DFT results

Compound, Space group, System, measured, Functional, Remark, Result
HRhS2, "Pmn21, orthorhombic", (010)-plane biaxial strain: +1%, -, HSE06+D3, -, lowest optical-branch frequency at the BZ center (negative for an imaginary mode) 96.73 cm^-1
ordered Mg0.5Cd0.5O, "R-3m, rhombohedral", (0001)-plane biaxial strain: +2.4%, -, r2SCAN, -, "lowest optical-branch frequency at the BZ center (negative for an imaginary mode) 158.9 cm^-1; Tr(κL)/3 at 300 K 6.550 W/(m·K); phonon thermal conductivity perpendicular to the c-axis at 300 K 6.506 W/(m·K); κL,c(300 K) 6.637 W/(m·K); average lattice thermal conductivity of the isotopically pure crystal at 300 K 6.671 W/(m·K)"
Cu2Zr3, "I4/mmm, tetragonal", -, -, PBEsol, -, lowest optical-branch frequency at the BZ center (negative for an imaginary mode) 106.0 cm^-1
In3V4, "P6/mmm, hexagonal", same cell size and shape as Ti4In3, -, r2SCAN, doubtful, lowest optical-branch frequency at the BZ center (negative for an imaginary mode) -42.62 cm^-1
hcp Ar, P63/mmc, at 4 GPa, -, PET-OMat-S+D3(BJ) (machine-learned potential), -, lowest optical-branch frequency at the BZ center (negative for an imaginary mode) 62.63 cm^-1
chalcostibite copper antimony disulfide, -, +1% [001] uniaxial strain, unstrained CuSbS2 (Pnma): thermal conductivity 1.5 W/(m K) (300 K), PBEsol, -, lowest optical-branch frequency at the BZ center (negative for an imaginary mode) 31.35 cm^-1; Tr(κL)/3 at 300 K 3.257 W/(m·K); average lattice thermal conductivity of the isotopically pure crystal at 300 K 3.269 W/(m·K)
Sr2NbO4, I4/mmm, -, -, HSE06, -, lowest optical-branch frequency at the BZ center (negative for an imaginary mode) 90.06 cm^-1
GaIn3P3Sb, "R3m, rhombohedral", -, -, r2SCAN, -, lowest optical-branch frequency at the BZ center (negative for an imaginary mode) 40.22 cm^-1
CuGaSe3Zn, "Cm, monoclinic", -, -, PBEsol, -, lowest optical-branch frequency at the BZ center (negative for an imaginary mode) 56.93 cm^-1
AuLiO4Sr2, "P4/mmm, tetragonal", -, -, PBEsol, -, "lowest optical-branch frequency at the BZ center (negative for an imaginary mode) 98.87 cm^-1; average high-frequency dielectric constant 4.414; n_avg (long-wavelength limit, mean over directions) 2.101"
BGa3P4, "Amm2, orthorhombic", -, -, PBEsol, -, lowest optical-branch frequency at the BZ center (negative for an imaginary mode) 76.01 cm^-1
AuK3O2, "Ibam, orthorhombic", -, -, HSE06, -, lowest optical-branch frequency at the BZ center (negative for an imaginary mode) 41.53 cm^-1
BaCuGaPd, "R3m, rhombohedral", (0001)-plane biaxial strain: +1.5%, -, PET-OMAD-S (machine-learned potential), -, lowest optical-branch frequency at the BZ center (negative for an imaginary mode) 45.48 cm^-1
BaAuIn3, I4mm, -, -, PET-MAD-S 1.6 (machine-learned potential), -, lowest optical-branch frequency at the BZ center (negative for an imaginary mode) 48.46 cm^-1
ordered Ge0.2Si0.8C, "Imm2, orthorhombic", -, -, PET-OMat-S (machine-learned potential), -, lowest optical-branch frequency at the BZ center (negative for an imaginary mode) 190.5 cm^-1; Tr(κL)/3 at 300 K 153.8 W/(m·K); average lattice thermal conductivity of the isotopically pure crystal at 300 K 190.5 W/(m·K)
Cl6Cs2IrLi, "Fm-3m, cubic", -, -, HSE06, -, lowest optical-branch frequency at the BZ center (negative for an imaginary mode) -88.94 cm^-1
GaIn4P2Sb3, "R3m, rhombohedral", (0001)-plane biaxial strain: +0.8%, -, PET-OMat-S (machine-learned potential), -, lowest optical-branch frequency at the BZ center (negative for an imaginary mode) 24.27 cm^-1
AuMnS2, "R-3m, rhombohedral", same cell size and shape as AuCoS2, -, SevenNet-l3i5 (machine-learned potential), -, lowest optical-branch frequency at the BZ center (negative for an imaginary mode) 88.45 cm^-1
silicon ditelluride, "Ibam, orthorhombic", "(001)-plane biaxial strain: +1.5%, cell clamped out of plane", -, LDA, -, lowest optical-branch frequency at the BZ center (negative for an imaginary mode) 42.64 cm^-1
Cu2S2Se2SiZn, "Fmm2, orthorhombic", under 6 GPa pressure, -, LDA, -, lowest optical-branch frequency at the BZ center (negative for an imaginary mode) 62.91 cm^-1
ScZn2BiO6, R3, -, -, r2SCAN+D3(BJ)-ATM, -, "lowest optical-branch frequency at the BZ center (negative for an imaginary mode) 104.4 cm^-1; average high-frequency dielectric constant 5.021; n_avg (long-wavelength limit, mean over directions) 2.241"
tetragonal yttrium disilicide, -, "+3% [100] uniaxial strain, lateral dimensions fixed", -, HSE06, -, lowest optical-branch frequency at the BZ center (negative for an imaginary mode) 98.10 cm^-1
L12 Ag3In, -, "+1% [111] uniaxial strain, lateral dimensions fixed", -, HISS, -, lowest optical-branch frequency at the BZ center (negative for an imaginary mode) 92.01 cm^-1
HfPtSi, "F-43m, cubic", under 2.5 GPa pressure, -, r2SCAN, -, lowest optical-branch frequency at the BZ center (negative for an imaginary mode) 188.3 cm^-1; Tr(κL)/3 at 300 K 25.43 W/(m·K); average lattice thermal conductivity of the isotopically pure crystal at 300 K 26.44 W/(m·K)
BaNa4P2, "R-3m, rhombohedral", -, -, r2SCAN, -, lowest optical-branch frequency at the BZ center (negative for an imaginary mode) 66.35 cm^-1
Ag3AuCa2, "R-3m, rhombohedral", same cell size and shape as Ca2Pd3Au, -, PBEsol, -, lowest optical-branch frequency at the BZ center (negative for an imaginary mode) 67.06 cm^-1
Sb2S2Se, R-3m, -, -, rVV10, -, lowest optical-branch frequency at the BZ center (negative for an imaginary mode) 51.49 cm^-1
AgPt2Y, "I4/mmm, tetragonal", -, -, PBEsol, -, lowest optical-branch frequency at the BZ center (negative for an imaginary mode) 109.3 cm^-1; 300 K lattice-scattering resistivity in the basal plane 9.182 micro-ohm cm; phonon-limited electrical resistivity ρc at 300 K 8.963 micro-ohm cm; electron-phonon coupling strength λ 0.167; electronic mean free path at T = 300 K 18.94 nm
ordered In1.5Ga0.5Se3, "R3, rhombohedral", -, -, PBEsol, -, lowest optical-branch frequency at the BZ center (negative for an imaginary mode) 45.47 cm^-1
MgPb2Te4Zn, "R3m, rhombohedral", same cell size and shape as MgHg2ZnTe4, -, PBEsol, -, lowest optical-branch frequency at the BZ center (negative for an imaginary mode) -35.30 cm^-1
CuHfTi, "P4/mmm, tetragonal", -, -, HSE06, -, lowest optical-branch frequency at the BZ center (negative for an imaginary mode) 68.65 cm^-1
Pb3Si2Sn3, "P3m1, trigonal", (0001)-plane biaxial strain: +1%, -, PBEsol, -, lowest optical-branch frequency at the BZ center (negative for an imaginary mode) 18.10 cm^-1